Computed values

At the HSE level, ordered Ge₀.₅Si₂.₅N₄ (space group I4̄) shows a calculated widest band gap in the vicinity of the Fermi level of 5.128 eV and a calculated E_LUMO − E_HOMO of 5.128 eV. According to r²SCAN, ordered Ga₀.₈₇₅Al₀.₁₂₅As (space group Pm) has a calculated widest band gap in the vicinity of the Fermi level of 1.069 eV and a calculated E_LUMO − E_HOMO of 1.069 eV. At the HSE06@PBE level, a neutral Ge monovacancy in Ge₂N₂O (space group Cmc2₁) (30-atom cell) (remark: doubtful) shows a calculated widest band gap in the vicinity of the Fermi level of 1.800 eV. According to HSE, a neutral Sr monovacancy in ordered Ba₀.₇₅Sr₀.₂₅S (space group Pm3̄m) (32-atom cell) has a calculated widest band gap in the vicinity of the Fermi level of 3.031 eV, a total spin moment per cell of 2 Bohr magnetons and a largest on-site spin moment of 0.104 Bohr magnetons. At the PBEsol+D3(BJ) level, Ge substituting for Al in ordered Ga₀.₅Al₀.₅As₀.₅Sb₀.₅ (space group R3m) (1 in 7) shows a calculated widest band gap in the vicinity of the Fermi level of 0.264 eV and a calculated E_LUMO − E_HOMO of 0.000 eV. At the r²SCAN level, a neutral O monovacancy (next to 1 Ga and 3 In) in ordered Al₀.₅InGa₀.₅O₃ (space group P6̄m2) (40-atom cell) shows a calculated widest band gap in the vicinity of the Fermi level of 1.033 eV and a calculated E_LUMO − E_HOMO of 0.512 eV. Measurements on WSeS (P3m1) find an optical gap of 1.84 eV (film, 1 layer, photoluminescence band centre). At the LDA level, WSeS (space group P6̄m2) shows a calculated widest band gap in the vicinity of the Fermi level of 0.809 eV and a calculated E_LUMO − E_HOMO of 0.809 eV. In experiments on undoped In0.5Ga0.5P (CuPt-ordered, R3m), the band gap is 1.8 eV (298 K, spontaneously ordered sample, approximate value). According to GGA-PBE, a neutral P monovacancy (next to 3 Ga and 1 In) in CuPt-ordered In₀.₅Ga₀.₅P (space group R3m) (under +1.5% of biaxial strain in the (0001) plane ({111} on the underlying cubic axes), 28-atom cell) has a calculated widest band gap in the vicinity of the Fermi level of 0.971 eV and a calculated E_LUMO − E_HOMO of 0.000 eV. In experiments on GaAl2N3 (alloy, P63mc), the band gap is 4.87 eV (film, optical transmittance and reflectance). According to SCAN, GaAl2N3 (space group P63mc) has a calculated widest band gap in the vicinity of the Fermi level of 3.637 eV and a calculated E_LUMO − E_HOMO of 3.637 eV. According to GGA-PBEsol, a neutral Se antisite on the Bi site in NaBiSe₂ (space group R3m) (32-atom cell) has a calculated widest band gap in the vicinity of the Fermi level of 0.436 eV and a calculated E_LUMO − E_HOMO of 0.000 eV. According to GGA-PBE, SbFeO₃ (space group R3c) has a calculated widest band gap in the vicinity of the Fermi level of 1.143 eV and a calculated E_LUMO − E_HOMO of 1.143 eV. According to HSE06@PBE, GaAl₅N₆ (space group Cm) has a calculated widest band gap in the vicinity of the Fermi level of 4.878 eV and a calculated E_LUMO − E_HOMO of 4.878 eV.